{"compound": "trigonal ordered HgSe0.5Te0.5", "space_group": "P3m1, #156", "system": "using the Cd2SeTe cell parameters", "method": "PET-OMat-S (machine-learned potential)", "K0 [GPa]": 41}
{"compound": "monoclinic SnPtS4", "space_group": "P2/m, #10", "method": "PET-MAD-S 1.6+D3(BJ) (machine-learned potential)", "K0 [GPa]": 46}
{"compound": "GaGe11", "space_group": "Cm", "method": "PET-MAD-S 1.6 (machine-learned potential)", "remark": "doubtful: it relaxed to a cell whose proportions differ from the given one's by over 8%", "K0 [GPa]": 60}
{"compound": "lonsdaleite (C)", "space_group": "P6_3/mmc, #194", "method": "DFT (PBEsol)", "K0 [GPa]": 452, "measured": "C (diamond, Fd-3m): bulk modulus = 443 GPa"}
{"compound": "orthorhombic ordered AlP0.25As0.75", "space_group": "Pmm2, #25", "method": "GFN1-xTB (tight binding)", "K0 [GPa]": 68}
{"compound": "trigonal MgSnN2", "space_group": "P3m1, #156", "method": "DFT-LDA", "K0 [GPa]": 126}
{"compound": "cubic PaN", "space_group": "Fm-3m, #225", "method": "DFT (PBEsol)", "K0 [GPa]": 241}
{"compound": "trigonal PbHgSe2", "space_group": "P3m1, #156", "method": "PET-OMat-S+D3(BJ) (machine-learned potential)", "K0 [GPa]": 27}
{"compound": "orthorhombic TiMoSi2", "space_group": "Pmmm, #47", "method": "DFT-LDA", "K0 [GPa]": 186}
{"compound": "W2PtGa5", "space_group": "P4/mmm", "method": "PET-OMat-S (machine-learned potential)", "K0 [GPa]": 149}
{"compound": "B20 RuSi", "method": "DFT (PBEsol)", "K0 [GPa]": 231}
{"compound": "2H-WS2", "space_group": "P63/mmc", "method": "GFN1-xTB (tight binding)", "K0 [GPa]": 63, "measured": "bulk modulus = 61 GPa"}
{"compound": "Fe2CoCu", "space_group": "Pmmm", "method": "EAM (force field)", "K0 [GPa]": 132}
{"compound": "cubic Pt", "space_group": "Fm-3m, #225", "method": "DFT (PBE)", "K0 [GPa]": 250, "measured": "bulk modulus = 279 GPa"}
{"compound": "hexagonal BaI2", "space_group": "P-62m, #189", "method": "r2SCAN meta-GGA", "K0 [GPa]": 24}
{"compound": "orthorhombic Fe2Co3PdNi2", "space_group": "Pmm2, #25", "method": "MACE-MPA-0 (machine-learned potential)", "K0 [GPa]": 182}
{"compound": "orthorhombic InGaAl2Sb4", "space_group": "Pmm2, #25", "method": "DFT (PBEsol)", "K0 [GPa]": 51}
{"compound": "Al3P2As", "space_group": "P3m1", "method": "MACE-MPA-0 (machine-learned potential)", "K0 [GPa]": 93}
{"compound": "Al3GaS6", "space_group": "R3", "method": "DFT (PBE)", "K0 [GPa]": 93}
{"compound": "trigonal Y2GaAlN4", "space_group": "P3m1, #156", "method": "DFT (PBE)", "K0 [GPa]": 124}
{"compound": "hexagonal Li4Sr", "space_group": "P6_3/mmc, #194", "method": "PET-OMat-S (machine-learned potential)", "K0 [GPa]": 13}
{"compound": "Al2PAs", "space_group": "P3m1", "method": "r2SCAN meta-GGA", "K0 [GPa]": 83}
{"compound": "monoclinic TiTa2IrCo8", "space_group": "Cm, #8", "method": "PET-OMat-S (machine-learned potential)", "K0 [GPa]": 210}
{"compound": "rhombohedral VSiC2", "space_group": "R3m, #160", "method": "PET-MAD-S 1.6 (machine-learned potential)", "K0 [GPa]": 220}
{"compound": "tetragonal ordered Sn0.125Si0.875", "space_group": "P-4m2, #115", "system": "using the GeSi7 cell parameters", "method": "DFT (PBEsol)", "K0 [GPa]": 107}
{"compound": "cubic Laves phase LaAl2", "method": "DFT (PBE)", "K0 [GPa]": 67, "measured": "bulk modulus = 69 GPa"}
{"compound": "Sb", "space_group": "Pm-3m", "method": "DFT-LDA", "K0 [GPa]": 65, "measured": "Sb (R-3m): bulk modulus = 38.3 GPa (measurement temperature between 1 and 300 K)"}
{"compound": "In2SeS", "space_group": "R3m", "method": "PBE+D3", "K0 [GPa]": 28}
{"compound": "As", "space_group": "Pm-3m", "method": "optB88-vdW", "K0 [GPa]": 70, "measured": "As (R-3m): bulk modulus = 59 GPa"}
{"compound": "rhombohedral Ir3NiSi4", "space_group": "R3, #146", "method": "MACE-MPA-0 (machine-learned potential)", "K0 [GPa]": 250}
{"compound": "Ba2ZrSnO6", "space_group": "P4/mmm", "system": "on the lattice of Pb2ZrSnO6", "method": "DFT (PBE)", "K0 [GPa]": 171}
{"compound": "TiIr2Al", "space_group": "P4/mmm", "method": "DFT (PBE)", "K0 [GPa]": 229}